DFT results

When cubic HfOZr3 (Pm-3m) is calculated with rSCAN, the volume is 18.6 Å³ per atom.
When TiTaMo4 (Cmmm) is calculated with HSE, the volume is 15.8 Å³ per atom.
We ran HSE on rhombohedral AgBa2P (R-3m) and found that its theoretical direct gap E_g,dir is 1.325 eV.
When trigonal O9Sn2Sr3Ti (P-3m1) is calculated with GGA-PBEsol, the highest phonon frequency at q = 0 for the cell used in the calculation is 815.8 cm⁻¹.
We ran rSCAN on trigonal CdPb2Se2Te (P-3m1) and found that its ΔH_f is -0.58 eV per atom.
When orthorhombic MgPb4SSe4 (Immm) is calculated with r²SCAN (remark: doubtful: the cell and its end members may not have kept one structure), the mixing energy relative to MgPb4S5 and MgPb4Se5 in the Immm structure is 1.474 meV/atom.
When KRbIn2As2O (Cm) (+0.75% shear strain between [010] and [100]) is calculated with HSE, the theoretical direct gap E_g,dir is 1.464 eV, the strain energy is 0.092 meV/atom and the shear stress τ is 0.144 GPa.
When monoclinic InNbO4 (P21/c) is calculated with r²SCAN (remark: without LO-TO splitting), the highest optical phonon frequency at Γ is 829 cm⁻¹. When InNbO4 (P2/c) is measured, the highest zone-centre phonon is 817 cm⁻¹ (powder, Raman spectroscopy).
When monoclinic HfSi2Ti2Zr (Cm) is calculated with vdW-DF-cx, the volume is 17.0 Å³ per atom.
We ran MEAM (force field) on tetragonal CoCu5 (P4/mmm) (uniaxial [001] strain of +1.5%) (remark: without LO-TO splitting) and found that its highest optical phonon frequency at Γ is 218 cm⁻¹.
We ran r2SCAN+D3(BJ)+SOC on orthorhombic PtScZn (Cmcm) and found that its near-Fermi-level density of states (DOS, window half-width ≈ 0.2 eV) is 0.447 states/eV per atom.
We ran GGA-PBEsol on rhombohedral AsO6PSc2 (R3m) and found that its ΔH_f is -2.51 eV per atom.
We ran r2SCAN+rVV10 on Ti2MoNi (Cmmm) and found that its near-Fermi-level density of states (DOS, window half-width ≈ 0.4 eV) is 0.870 states/eV per atom.
When orthorhombic AlHg2KS4 (I222) (at p = 1 GPa) is calculated with r²SCAN, the volume is 25.1 Å³ per atom.
We ran LDA on SnGeS4 (I-4) (remark: doubtful: it relaxed to a cell whose proportions differ from the given one's by over 8%) and found that its min. optical phonon freq. at Γ (imag. as negative) is 82.04 cm⁻¹.
When YZr2N3 (I4/mmm) (-1% biaxial strain in the (001) plane) is calculated with r2SCAN+SOC, the near-Fermi-level density of states (DOS, window half-width ≈ 0.2 eV) is 0.253 states/eV per atom, the strain energy is 4.414 meV/atom and the mean in-plane normal stress in the tension-positive convention is -5.618 GPa.
When TlSe-type GaInTe2 ((110)-plane biaxial strain: -1%) is calculated with GGA-PBEsol (remark: without LO-TO splitting), the highest optical phonon frequency at Γ is 220 cm⁻¹.
When orthorhombic Al4CuNiPt2 (Cmmm) is calculated with HISS+SOC, the theoretical energy gap is 0.00 eV.
We ran r2SCAN+D3(BJ)-ATM on tetragonal CdPd (P4/mmm) and found that its volume is 16.7 Å³ per atom. In experiments on it, the volume is 16.64 Å³/atom (diffraction).
We ran HSE on orthorhombic Co2PbSn3 (Fmm2) and found that its volume is 18.3 Å³ per atom.
We ran GGA-PBEsol on Ca2PtO4 (Cmmm) and found that its K_0 is 104 GPa.
When cubic AlMgY2 (Fm-3m) is calculated with LDA, the volume is 23.4 Å³ per atom.
When orthorhombic Ag3Ca2 (Immm) is calculated with PET-OMat-S (machine-learned potential), the volume is 24.9 Å³ per atom.
We ran HSE on cubic AlIrMgRu (F-43m) and found that its near-Fermi-level density of states (DOS, window half-width ≈ 0.2 eV) is 0.577 states/eV per atom, its mean carrier speed at the Fermi energy is 7.267 10⁵ m/s, its shear modulus (VRH average) is 101.0 GPa, its E_Hill is 257.9 GPa, its C11 is 314.9 GPa and its C12 is 131.5 GPa.